Simulation summary

[DFT (PBEsol)] MoSnS2Se2, sheet: average distance from each atom to its closest neighbor = 2.469 Å, separation of the outermost nuclei along the surface normal = 3.132 Å, unit-cell edge length a = 3.458 Å, cell length b = 6.588 Å, mean Mo-site bond distance (CN = 6) = 2.494 Å
[DFT (PBE)] Mg4HfSnSi2N8 in P1: crystallographic density Dx = 4.719 g/cm3, average distance from each atom to its closest neighbor = 1.916 Å, unit-cell edge length a = 5.109 Å, cell length b = 5.719 Å, length of lattice vector c = 6.776 Å, mean Hf-site bond distance (CN = 4) = 2.054 Å
[DFT (PBEsol)] YB6 in Pm-3m, +0.75% biaxial strain in the (111) plane: calculated electronic band gap = 0.0 eV
[SevenNet-0+D3(BJ) (machine-learned potential)] CuZrTeO6 in P42nm (remark: without LO-TO splitting): ω_max(Γ) = 734 cm-1
[GFN1-xTB (tight binding)] zinc-blende SiC, +0.5% biaxial strain in the (001) plane: harmonic mean of the directional hole effective masses = 0.724 m0, strain energy = 0.615 meV atom⁻¹, mean in-plane stress (negative in compression) = 1.741 GPa; vs measured: unstrained SiC (3C, F-43m): hole mass = 0.45 m_e
[rev-vdW-DF2] SrGeS2 in Pmc21: volume per atom = 23 Å³ per atom
[HSE06@PBE] RbKSe3 in Cmc21: calculated minimum direct energy gap = 1.579 eV
[SevenNet-l3i5 (machine-learned potential)] CoPtNi2Si4 in Pm, +2% uniaxial strain along [001], other dimensions held: strain energy = 2.933 meV atom⁻¹, uniaxial stress (+ tensile, − compressive) = 3.627 GPa
[vdW-DF2] La2Sb in I4/mmm, on the lattice of Ca2Sb: N(E) within ~0.2 eV of EF = 1.446 states/eV per atom
[WC] CrTiNbN3 in P-3m1, P-3m1 order with 33% unlike pairs: calculated electronic band gap = 0.0 eV
[DFT (PBEsol)] WMo in Imma, -2.4% uniaxial strain along [010]: N(E) within ~0.2 eV of EF = 0.519 states/eV per atom, strain energy = 10.69 meV atom⁻¹, uniaxial stress (+ tensile, − compressive) = -8.963 GPa
[AM05] InB4AsSb4 in R3m: volume per atom = 20 Å³ per atom
[DFT (PBEsol)] In4As3Sb in Pc: ΔE relative to the I-42m configuration = 1.043 meV atom⁻¹
[vdW-DF-cx] Ti2S3Te in P3m1 (remark: doubtful): N(E) within ~0.4 eV of EF = 0.605 states/eV per atom
[PBE+D3(BJ)] NbTi2MoS8 in P-6m2, -1.6% uniaxial strain along [11-20]: length of lattice vector c = 23.60 Å, crystallographic density Dx = 4.181 g/cm3, average distance from each atom to its closest neighbor = 2.418 Å, minimum distance from Nb to its nearest neighbors = 2.449 Å, maximum first-shell Nb–neighbour separation r_max = 2.460 Å, mean ε_trans = 0.429 %
[GFN1-xTB (tight binding)] zinc-blende GaAs: Vickers hardness predicted by an empirical model = 4.498 GPa, polycrystalline longitudinal elastic wave velocity vl = 4.375 km s⁻¹, polycrystalline transverse sound velocity = 2.444 km s⁻¹, elastic Debye temperature θD = 280.5 K; vs measured: Knoop hardness = 7.35 GPa (Knoop microindentation), longitudinal speed of sound = 5.24 km/s, transverse speed of sound = 3.35 km/s (300 K), Debye temperature = 344 K (zincblende, 300 K)
[DFT (PBEsol)] Ta2WMo2 in C2/m, +1.5% biaxial strain in the (001) plane, other dimensions held: N(E) within ~0.2 eV of EF = 0.512 states/eV per atom, strain energy = 12.42 meV atom⁻¹, mean in-plane stress (negative in compression) = 8.124 GPa
[DFT (PBE)] CaRu2TiO6 in R32: formation energy per atom = -1.7 eV per atom
[PET-OMat-S (machine-learned potential)] LiAlTe2 in R-3m: minimum optical phonon frequency ω_min at the Γ point (imaginary modes negative) = 58.14 cm-1
[optB88-vdW] 1T-SnS2: volume per atom = 23 Å³ per atom
[revTPSS] In2GaAlSe6 in R3 (remark: doubtful): N(E) within ~0.2 eV of EF = 0.009 states/eV per atom
[PET-MAD-S 1.6 (machine-learned potential)] RuPdZnPb in P4mm, +1.6% biaxial strain in the (001) plane: minimum optical phonon frequency ω_min at the Γ point (imaginary modes negative) = 73.51 cm-1
[AM05] Zn3InAlO6 in R3m: calculated electronic band gap = 0.3 eV
[DFT (PBEsol)] Sr3WO6 in R-3, on the lattice of Ca3WO6: harmonic mean of the directional hole effective masses = 3.240 m0
[DFT (PBE)] GaVGe2 in P3m1: formation energy per atom = 0.3 eV per atom
[DFT (PBEsol)] GaAlN2 in P3m1, +1% biaxial strain in the (0001) plane, other dimensions held: average distance from each atom to its closest neighbor = 1.920 Å, minimum distance from Al to its nearest neighbors = 1.906 Å, maximum first-shell Al–neighbour separation r_max = 1.921 Å
[DFT (PBEsol)] VNbO5 in Pm, +1.6% biaxial strain in the (001) plane: maximum first-shell Nb–neighbour separation r_max = 2.101 Å, ε⊥ (normal to the (001) plane) = -0.350 %
[PW91] Si7C in P-43m, -0.8% biaxial strain in the (111) plane: N(E) within ~0.2 eV of EF = 0.050 states/eV per atom
[DFT (PBE)] Zn6S5Te in Cm, +2% uniaxial strain along [100]: maximum first-shell Zn–neighbour separation r_max = 2.622 Å, mean ε_trans = -0.553 %
[RPBE+D3] InGaBi2 in R3m, on the lattice of InGaSb2: N(E) within ~0.2 eV of EF = 0.092 states/eV per atom
[DFT (PBE)] La2YLuO6 in P3m1, +0.5% uniaxial strain along [0001]: strain energy = 0.079 meV atom⁻¹, uniaxial stress (+ tensile, − compressive) = 0.524 GPa
[DFT (r2SCAN)] WMoS4, sheet, -2% uniaxial strain in its plane, at right angles to a shortest lattice vector: CBM depth below vacuum = 4.1 eV